At the PBE+D3(BJ) level, TiSnS4 (P3m1, No. 156) (at 1.5 GPa) shows a calculated VBM–CBM gap of 0.22 eV.
At the PET-OMat-S (machine-learned potential) level, TaWCo6 (P-6m2) shows a C44 of 108.7 GPa.
According to rSCAN, Lu2ZrN2S2 (P-6m2) (remark: doubtful: it includes the strain energy of another functional's geometry) has a ΔHf of -1.76 eV/atom.
According to PBEsol, BiSbSTe2 (Pm, No. 6) (+2.25% biaxial strain in the (001) plane) has a mean atomic volume of 31.0 A^3/atom.
At the MEAM (force field) level, alpha-Ti (P63/mmc) (at 16 GPa) shows a mean atomic volume of 15.7 A^3/atom. In the lab, Ti (P63/mmc) at ambient pressure shows a volume of 17.66 Å³/atom (diffraction).
According to rSCAN, Zr2TaNbSi4 (P2/m, No. 10) has a DOS near EF (about ±0.2 eV) of 0.560 states/eV per atom.
According to PBEsol, Nb3Sb (Pm-3n, No. 223) (-0.8% biaxial strain in the (001) plane) (remark: doubtful) has a DOS near EF (about ±0.2 eV) of 0.476 states/eV per atom.
At the r²SCAN+rVV10 level, PbGeSi2O8 (P3m1, No. 156) shows an effective mass of electrons of 0.62 m0.
At the PET-OMat-S (machine-learned potential) level, ordered Mg0.5Zn0.5O (P4/mmm, No. 123) (-4.5% uniaxial strain along [100]) shows an energy relative to the unstrained structure of 16.74 meV atom⁻¹ and a uniaxial stress σ (positive in tension) of -12.26 GPa.
According to PET-OMat-S (machine-learned potential), ZnFe2S4 (Fd-3m, No. 227) has a ΔHf of -0.46 eV/atom.
At the LDA level, chromium mononitride (I4/mmm, No. 139) (+0.75% shear strain between [110] and [001]) shows a calculated VBM–CBM gap of 0.00 eV.
According to PBE, AlNO4 (P3221) (remark: doubtful) has a hole eff. mass (directional harmonic avg.) of 6.503 m0.